First-principles data

crystal & space group & case & observed & theory & remark & result \\
\hline
CaAl2Te4 & P4/nbm & +0.5% biaxial strain in the (001) plane & - & HSE06 & - & computed minimum direct band gap 2.037 eV \\
Pt$_2$Nb & I4/mmm & - & - & PBEsol & - & direction-averaged resistivity scaling figure of merit (ρ$_{0λ}$) 13.07 10⁻¹⁶ Ω m²; in-plane ρ$_0$ × λ (⊥ c) 14.13 10⁻¹⁶ Ω m²; ρλ along the c-axis 11.37 10⁻¹⁶ Ω m²; polycrystalline Poisson's ratio ν (Hill average) 0.377 \\
In$_2$ZnLaAl & I4mm & - & - & SevenNet-0 (machine-learned potential) & - & E$_f$ -0.4 eV per atom \\
ZnTe (zinc telluride) & - & sheared by +4.5% between the [001] and [110] axes & unstrained ZnTe (F-43m): band gap = 2.26 eV & PBEsol+U & - & computed energy gap 1.1 eV \\
NbTi$_2$ZrN$_4$ & R3m & - & - & r²SCAN & - & theoretical density 6.683 g/cm³; mean distance to the closest neighbouring atom 2.167 Å; lattice parameter along the a axis 3.084 Å; length of lattice vector c 30.39 Å; average Nb-site bond length (6 nearest neighbors) 2.213 Å \\
TiSnS$_2$Se$_2$ & P3m1 & - & - & rVV10 & - & lowest Γ-point phonon frequency excluding acoustic modes (imaginary reported as negative) 14.53 cm⁻¹ \\
GaNbTiHf & P4mm & - & - & HSE06 & - & bulk elastic modulus 125 GPa \\
InK$_2$CsCl$_6$ & R3 & ε$_{biax}$ = +2% in the (0001) plane & - & AM05 & - & computed minimum direct band gap 3.881 eV \\
Zr$_3$S$_2$Se$_4$ & P$\bar{3}$m1 & ε$_{biax}$ = +2% in the (0001) plane & - & r2SCAN+rVV10 & - & computed minimum direct band gap 1.077 eV \\
Cu2Sb-type manganese aluminum germanide & - & - & band gap = 0 eV (metallic, no gap) & PBEsol+DMFT & - & computed energy gap 0.0 eV \\
Zn$_3$MgSeTe$_2$S & Pm & - & - & PBEsol & - & lowest Γ-point phonon frequency excluding acoustic modes (imaginary reported as negative) 36.57 cm⁻¹ \\
In$_3$Sc$_2$Sr & P4/mmm & in the CaSc$_2$In$_3$ lattice & - & TM & - & computed energy gap 0.0 eV \\
Cr$_5$Ti & C2/m & - & - & RPA@r2SCAN & - & E$_f$ 0.0 eV per atom \\
PtRuHfSc & F$\bar{4}$3m & in the ScHfRuCo lattice & - & r2SCAN+rVV10 & - & DOS within ~0.2 eV of E$_F$ 0.649 states/eV per atom; Fermi-surface average of v$_F$ 4.958 10⁵ m/s \\
HgZnSSe & R3m & -1.5% biaxial strain in the (0001) plane & - & r²SCAN & - & lowest Γ-point phonon frequency excluding acoustic modes (imaginary reported as negative) 17.98 cm⁻¹ \\
MgAs$_3$P & Pc & - & - & r²SCAN & - & hole conductivity effective mass (directional harmonic mean) 0.313 m_e; maximum zone-centre phonon frequency ω$_{max}$ of the modelled cell 381.4 cm⁻¹; formation energy referenced to the P21/c phases of MgP$_4$ and MgAs$_4$ 20.13 meV atom⁻¹ \\
YGaAl3N5 & No. 44 & on the lattice of InGaAl3N5 & - & PBEsol & - & lowest Γ-point phonon frequency excluding acoustic modes (imaginary reported as negative) 80.20 cm⁻¹; mean electronic dielectric constant ε$_∞$ 5.641; direction-averaged n(0) 2.375 \\
Hf$_2$GeAs$_3$ & P$\bar{4}$m2 & - & - & r²SCAN & doubtful & phonon-induced electrical resistivity parallel to the basal plane at room temperature 26.16 μΩ·cm; c-axis electron-phonon resistivity at room temperature 137.3 μΩ·cm; λ$_e$-ph 0.580; average distance an electron travels between collisions at room temperature 6.157 nm \\
HfTaW2Si2 & Fmm2 & - & - & r²SCAN & - & DOS within ~0.2 eV of E$_F$ 0.673 states/eV per atom \\
Ag2InSn & Amm2 & - & - & SevenNet-l3i5 (machine-learned potential) & - & average volume per atom 22 Å3/atom \\
PtNbTa$_3$ & Cm & - & - & PBEsol & - & average volume per atom 17 Å3/atom \\
MgNaBO$_3$ & P$\bar{1}$ & - & - & r²SCAN & - & static dielectric constant ε$_0$ 6 \\
pseudocubic Si$_3$P$_4$ & P$\bar{4}$3m & ε$_{biax}$ = -1.5% in the (110) plane & - & r²SCAN & - & theoretical density 2.706 g/cm³; mean distance to the closest neighbouring atom 2.252 Å; shortest Si–neighbor distance in the first coordination shell 2.252 Å; first-shell Si bond distance (max.) 2.269 Å; lattice strain Δd/d$_0$ of the (110) planes 0.638 % \\
Ca$_2$SrBaO$_2$Te$_2$ & P3m1 & ε$_{biax}$ = +3.6% in the (0001) plane & - & PBEsol & - & strain energy 11.28 meV atom⁻¹; half-trace of the in-plane stress tensor (compression negative) 1.662 GPa \\